First-principles data

With DFT (LDA), we obtain for AgIn<sub>2</sub> in Fm-3m (remark: without LO-TO splitting) a highest Γ-point phonon frequency of 140 1/cm.
With DFT (r2SCAN), we obtain for CuInNO in Pmc21 (remark: without LO-TO splitting) a highest Γ-point phonon frequency of 549 1/cm.
With HISS, we obtain for Be<sub>2</sub>Cd<sub>2</sub>STe<sub>3</sub> in Pmm2 (at the lattice parameters of Be<sub>2</sub>Hg<sub>2</sub>STe<sub>3</sub>) (remark: without LO-TO splitting) a highest Γ-point phonon frequency of 509 1/cm.
Calculations on SnZrS<sub>3</sub>Se in Cm with r²SCAN+D3(BJ) (remark: without LO-TO splitting) yield a highest Γ-point phonon frequency of 327 1/cm.
Calculations on GeN3Cl in P21/m with MACE-MPA-0 (machine-learned potential) (remark: doubtful: it relaxed to a cell whose proportions differ from the given one's by over 8%; without LO-TO splitting) yield a highest Γ-point phonon frequency of 2187 1/cm.
Calculations on In<sub>2</sub>GaN<sub>2</sub>As in P3m1 with DFT-PBEsol (remark: without LO-TO splitting) yield a highest Γ-point phonon frequency of 581 1/cm.
Calculations on white tin (tin) (+1.6% equibiaxial strain in (100), other strain components zero) with DFT-PBEsol (remark: without LO-TO splitting) yield a highest Γ-point phonon frequency of 126 1/cm. Experiment gives unstrained Sn (beta-Sn, body-centred tetragonal, I41/amd) a highest zone-centre phonon of 125.1 cm⁻¹ (300 K, Raman scattering).
With DFT (r2SCAN), we obtain for AlGaSe<sub>5</sub> in I-4 (remark: without LO-TO splitting) a highest Γ-point phonon frequency of 384 1/cm.
Calculations on Ge<sub>4</sub>SnSSe<sub>4</sub> in R3m (ε_[1-100] = +0.75%, uniaxial) with PET-MAD-S 1.6 (machine-learned potential) (remark: without LO-TO splitting) yield a highest Γ-point phonon frequency of 258 1/cm.
With PET-OMAD-S (machine-learned potential), we obtain for ScTiV2P2 in I4mm (on the lattice of ScZrV2P2) (remark: without LO-TO splitting) a highest Γ-point phonon frequency of 352 1/cm.
With PET-OMAD-S (machine-learned potential), we obtain for Ca<sub>2</sub>AgSn in P4/mmm (remark: without LO-TO splitting) a highest Γ-point phonon frequency of 171 1/cm.
With DFT (LDA), we obtain for SeTe<sub>2</sub> in P1 (remark: doubtful: the cells may differ in a second way, such as a distortion that only some of them made, so their differences needn't come from the stated change; without LO-TO splitting) a highest Γ-point phonon frequency of 162 1/cm.
Calculations on LiAuH<sub>2</sub> in R-3m (ε_[11-20] = -2%, uniaxial) with MACE-MPA-0 (machine-learned potential) (remark: without LO-TO splitting) yield a highest Γ-point phonon frequency of 1972 1/cm.
With PET-OMat-S (machine-learned potential), we obtain for Mg2SnSiP4 in I-4 (remark: without LO-TO splitting) a highest Γ-point phonon frequency of 447 1/cm.
With PET-OMAD-S (machine-learned potential), we obtain for VAu in Pmma (remark: without LO-TO splitting) a highest Γ-point phonon frequency of 248 1/cm.
With DFT (r2SCAN), we obtain for AlGaNP in P1 (ε_[100] = +1.5%, uniaxial) (remark: without LO-TO splitting) a highest Γ-point phonon frequency of 672 1/cm.
With PET-OMAD-S+D3(BJ) (machine-learned potential), we obtain for Sr<sub>2</sub>ZnNBi in P2<sub>1</sub>/m (remark: without LO-TO splitting) a highest Γ-point phonon frequency of 613 1/cm.
With DFT-PBEsol, we obtain for RbKCd2Sb2 in P-3m1 (remark: without LO-TO splitting) a highest Γ-point phonon frequency of 168 1/cm.
With DFT (r2SCAN), we obtain for BaSrAg<sub>2</sub>P<sub>2</sub> in P-3m1 (-3.6% equibiaxial strain in (0001), other strain components zero) (remark: without LO-TO splitting) a highest Γ-point phonon frequency of 282 1/cm.
With DFT-PBEsol, we obtain for LaNiAs in I4<sub>1</sub>md (at the lattice parameters of LaPtAs) (remark: without LO-TO splitting) a highest Γ-point phonon frequency of 197 1/cm.
Calculations on antimony sulfochloride (SbSCl) in P3m1 with PET-MAD-S 1.6+D3(BJ) (machine-learned potential) (remark: without LO-TO splitting) yield a highest Γ-point phonon frequency of 287 1/cm.
With DFT (r2SCAN), we obtain for ZrTa2Rh9 in P-3m1 (-1% uniaxial strain along [11-20]) (remark: without LO-TO splitting) a highest Γ-point phonon frequency of 257 1/cm.
Calculations on Pb2HgSnSe4 in R-3m with PET-OMat-S (machine-learned potential) (remark: without LO-TO splitting) yield a highest Γ-point phonon frequency of 141 1/cm.
Calculations on HgCdSe<sub>2</sub> in Cm (at the lattice parameters of HgCdS<sub>2</sub>) with DFT (r2SCAN) (remark: without LO-TO splitting) yield a highest Γ-point phonon frequency of 236 1/cm.
With DFT-PBEsol, we obtain for Ti<sub>4</sub>Ta<sub>4</sub>SiGe<sub>3</sub> in Amm2 (remark: without LO-TO splitting) a highest Γ-point phonon frequency of 370 1/cm.
With DFT (r2SCAN), we obtain for Ba2Co3S5 in Cmmm (remark: not the ground state; without LO-TO splitting) a highest Γ-point phonon frequency of 372 1/cm.
Calculations on H4NF in P-43m (+3% shear strain between [110] and [001]) with hybrid DFT (HSE06) (remark: without LO-TO splitting) yield a highest Γ-point phonon frequency of 3253 1/cm. As measured, unstrained H4NF (P63mc) has a highest zone-centre phonon of 2876 cm⁻¹ (powder, Raman spectroscopy).
With HISS, we obtain for CrB-type strontium monosilicide (remark: without LO-TO splitting) a highest Γ-point phonon frequency of 365 1/cm.
With DFT (r2SCAN), we obtain for manganese disilicide (MnSi<sub>2</sub>) in P6<sub>4</sub>22 (remark: without LO-TO splitting) a highest Γ-point phonon frequency of 477 1/cm.
Calculations on Zn<sub>3</sub>In<sub>2</sub>O<sub>6</sub> in R3m (+3% equibiaxial strain in (0001), other strain components zero) with DFT-PBEsol (remark: without LO-TO splitting) yield a highest Γ-point phonon frequency of 608 1/cm.
With rVV10, we obtain for Mo3SSe4Te in Cm (remark: without LO-TO splitting) a highest Γ-point phonon frequency of 372 1/cm.
Calculations on thallium lead iodide (TlPbI<sub>3</sub>) in I4/mcm with DFT (LDA) (remark: without LO-TO splitting) yield a highest Γ-point phonon frequency of 130 1/cm.